compound & space group & measured & functional & calculated bandgap energy [eV] \\
\hline
InAlAs$_2$ & No. 160 & - & HSE06+D3 & 1.58 \\
Bi$_8$Ge$_7$NbTe$_{20}$ & No. 8 & - & r2SCAN+rVV10 & 0.24 \\
MnAsSe$_3$ & No. 12 & - & HSE06 hybrid DFT & 1.54 \\
Sr16Y7Bi8SiO48 & P-1 & - & r2SCANh & 0.00 \\
Cu₂HgSnTe₂S₂ & C2 & - & r2SCAN+rVV10 & 0.00 \\
RbHf$_2$Sb$_3$O$_{12}$ & No. 167 & - & PBE0 & 5.62 \\
MgHfB$_4$ & No. 191 & - & r2SCAN meta-GGA & 0.00 \\
Y4Se5S & C2/m & - & r2SCAN+rVV10 & 0.42 \\
Zn2TeS & I-42d & ZnS0.5Te0.5 (alloy): band gap = 2.36 eV & HSE06 hybrid DFT & 2.58 \\
langasite-type La$_3$Ga$_5$SnO$_{14}$ & - & band gap = 4.6 eV (UV-vis absorption edge) & r2SCAN+rVV10 & 4.10 \\
Sr3GaN3 & P63/m & - & an optimally tuned hybrid with spin-orbit coupling & 1.54 \\
BiTa$_3$O$_9$ & No. 11 & - & HSE06 hybrid DFT & 4.29 \\